Simulation summary

According to PET-OMAD-S (machine-learned potential), ZnSnN2 (space group P-6m2) has an average volume per atom of 12.8 Å³ per atom.
According to GFN1-xTB (tight binding), gallium(III) oxide (space group R-3) has an average volume per atom of 10.8 Å³ per atom. In experiments on Ga2O3 (C2/m), the volume is 10.44 Å³/atom (273 K, diffraction).
At the PBE level, Ga4NP2As (space group R3m) shows an average volume per atom of 19.2 Å³ per atom.
At the PBEsol level, YPd3N2I2 (space group Cc) shows an average volume per atom of 21.8 Å³ per atom.
At the PET-OMat-S (machine-learned potential) level, nickel(II) sulfide (space group Cmc21) shows an average volume per atom of 15.8 Å³ per atom. When NiS (R3m) is measured, the volume is 14.02 Å³/atom (diffraction).
At the MACE-MPA-0 (machine-learned potential) level, LaAl2BO6 (space group R32) shows an average volume per atom of 10.3 Å³ per atom.
According to r2SCAN, HfVCN (space group R3m) has an average volume per atom of 10.4 Å³ per atom.
According to optB88-vdW, WMoSe6 (space group Pmma) (1 GPa) has an average volume per atom of 32.7 Å³ per atom.